DFT results

| Compound | Space group | Case | Theory | Volume [Å³ per atom] | experiment |
|---|---|---|---|---|---|
| NaMnSe2 | I-4m2 | - | r2SCAN | 23.7 | - |
| NiPtSb2 | P-3m1 | - | OFR2 | 18.7 | - |
| Heusler TaCo2Ga | - | -2.4% biaxial strain in the (001) plane | r2SCAN | 12.7 | unstrained TaCo2Ga (Fm-3m): volume 12.99 Å³/atom (diffraction) |
| AuRhTe2 | R-3m | - | AM05 | 26.6 | - |
| SrAgPdGe2 | I-4m2 | - | HSE06 | 20.7 | - |
| TaPd2 | Immm | - | SCAN+rVV10 | 15.2 | volume 15.36 Å³/atom (diffraction) |
| In3Ga2As4Bi | R3m | - | PBEsol | 27.7 | - |
| Mg5Se2Te3 | I-4m2 | - | HSE06 | 30.6 | - |